| Formula | Symmetry | Case | Theory | Remark | Result | measured |
|---|---|---|---|---|---|---|
| InAl5P4As2 | Cm | - | LAK | - | directional harmonic mean hole mass ⟨1/mh*⟩⁻¹ 0.426 m_0 | - |
| BiSi3 | Im-3m | - | PET-OMat-S (machine-learned potential) | - | enthalpy of mixing ΔH_mix with respect to pure Pm-3m silicon and Pm-3m bismuth 323.3 meV per atom | - |
| Sn5S3Se7 | Cm | - | PET-OMAD-S+D3(BJ) (machine-learned potential) | - | Hill shear modulus 21.34 GPa; VRH Young's modulus 54.84 GPa; polycrystalline Poisson's ratio ν (Hill average) 0.285 | - |
| Zn2MgHg2S2Te3 | Pm | - | WC | doubtful: it includes the strain energy of another functional's geometry | energy relative to the composition-weighted average of Hg2Zn3S2Te3 and Hg2Mg3S2Te3 in their Cm forms -4.479 meV per atom | - |
| PdPtSi2(100) surface | Pmn21 | film 3.5 angstroms in thickness | PBEsol | - | E_vac − EF 4.9 eV | - |
| Zr2Hf2CN2 | R3m | neutral hafnium vacancy defect (6-fold site), 28-atom simulation cell | PBEsol | - | mean radial shift ⟨Δr⟩ of the defect's first neighbours (negative if inward) 0.098 Å; maximum host-atom displacement Δr_max 0.108 Å | - |
| L11 CuPt | R-3m | neutral platinum vacancy defect, 32-atom simulation cell | PBEsol | - | density of states within about 0.4 eV of the Fermi energy 0.557 states/eV per atom | - |
| delafossite ScCuO2 | R-3m | neutral copper vacancy defect, 28-atom simulation cell | PBE+U | - | calculated HOMO-LUMO gap 0.000 eV | - |
| GeSi7 | R3 | neutral germanium vacancy defect, 32-atom simulation cell | PBEsol | - | density of states within about 0.4 eV of the Fermi energy 0.191 states/eV per atom | - |
| Sn4S5Se3 | Cm | neutral tin self-interstitial, 24-atom supercell, referenced to the pure elements | PBE | doubtful: it includes the strain energy of another functional's geometry | ΔEf 0.2 eV | - |
| fcc Ru | - | - | LDA | - | mean atomic volume 13 Å3/atom | Ru (P63/mmc): volume = 13.57 Å³/atom (diffraction) |
| SnGeSi4 | Imm2 | (010) surface, 8.1 Å film, hydrogen-capped | PBE | - | γ (relative to bulk and molecular H2) 0.185 J m-2 | - |
| C2GeSi5 | Cm | (010) surface, 14.2 Å film | PBE | - | specific surface energy 0.8 J m-2 | - |
| HfO2 | P42/nmc | (100) surface, 3.6 Å film | r²SCAN | - | electron affinity 2.1 eV | HfO2 (phase not stated): electron affinity = 2.7 eV |
| rock-salt ZrN | Fm-3m | (001) surface, 18.2 Å film | PW91 | - | E_vac − EF 2.0 eV | ZrN (Fm-3m): work function = 3.9 eV |
| GaLiS2(11-20) surface | R3m | film 5.4 angstroms in thickness | PBE | - | calculated electronic band gap 2.3 eV | bulk GaLiS2 (Pna21): band gap = 4.15 eV |
| AgAu2Pt3(010) surface | Amm2 | film 8.3 angstroms in thickness | PBEsol | - | specific surface energy 1.7 J m-2 | - |
| TiZrPb2O6 | P4mm | - | MACE-MPA-0+D3(BJ) (machine-learned potential) | - | mean atomic volume 14 Å3/atom | - |
| tetragonal BaO2(001) surface | I4/mmm | film 13.5 angstroms in thickness | optB86b-vdW | - | ionization potential 4.6 eV | - |
| Ga2NbTi(110) surface | Pmmm | film 4.5 angstroms in thickness | LDA | - | specific surface energy 1.9 J m-2 | - |
| Ga3InAs4 | Amm2 | zinc replacing indium, site fraction 1/4 | LDA | doubtful: it includes the strain energy of another functional's geometry | energy of substitution 0.3 eV | - |
| HfSSe | P2/m | sheet, 2 layers | PBE+D3(BJ) | - | ionization potential 5.7 eV | - |
| NaRbF2(110) surface | P4/mmm | film 10.6 angstroms in thickness | r²SCAN | - | calculated electronic band gap 5.3 eV | - |
| Ta2ZrC3 | P21/m | - | PBEsol | - | mean atomic volume 11 Å3/atom | - |
| scheelite-type LuVO4 | I41/a | - | PBEsol | - | mean atomic volume 11 Å3/atom | LuVO4 (I41/amd): volume = 12.80 Å³/atom (298 K, diffraction) |
| rock-salt HfC | Fm-3m | P substituting for C, 1 in 16 | r2SCAN+rVV10 | doubtful: it includes the strain energy of another functional's geometry | energy of substitution 0.6 eV | - |
| AlB2-type ZrB2 | P6/mmm | neutral zirconium vacancy defect, 24-atom simulation cell | WC | - | density of states within about 0.4 eV of the Fermi energy 0.188 states/eV per atom | - |
| Al2Sc3N5 | Immm | - | PET-OMat-S (machine-learned potential) | - | E_f -1.6 eV/atom | - |
| Cd3SeTe2 | P63mc | neutral Cd vacancy (next to 4 Te), 36-atom cell | PW91 | doubtful: the moment doesn't fit the electron count, so bands are partly filled on this k-mesh | net spin magnetisation per cell 0.558 μB; largest on-site spin moment 0.050 μB | - |
| rutile SnO2(001) surface | P42/mnm | film 8.0 angstroms in thickness | LDA | doubtful: it includes the strain energy of another functional's geometry | specific surface energy 2.3 J m-2 | - |
| WGeSi | I4mm | - | PBE | - | mean atomic volume 15 Å3/atom | - |
| TiHfO4(100) surface | I-4m2 | film 7.8 angstroms in thickness | PBE+U | - | electron affinity 3.3 eV | - |